Calculated properties

SrZn<sub>2</sub>Sb<sub>2</sub> (space group P-3m1, no. 164); PET-OMAD-S (machine-learned potential); average volume per atom 26.3 A^3/atom [observed: volume = 27.06 Å³/atom (diffraction)]
rock-salt zirconium carbide (space group Fm-3m, no. 225); PBEsol; mean density of states in a window of roughly ±0.2 eV centred on E<sub>F</sub> 0.153 states/eV per atom; average v<sub>F</sub> 5.631 10⁵ m/s; Voigt–Reuss–Hill shear modulus 171.6 GPa; VRH Young's modulus 414.6 GPa; elastic stiffness constant C<sub>11</sub> 499.6 GPa; elastic stiffness constant C<sub>12</sub> 105.2 GPa [observed: shear modulus = 170 GPa (cubic, 293 K, polycrystal average from single-crystal data), Young's modulus = 390 GPa (293 K), C11 = 472 GPa (rock salt, single crystal), C12 = 98.7 GPa (cubic, single crystal, 298 K)]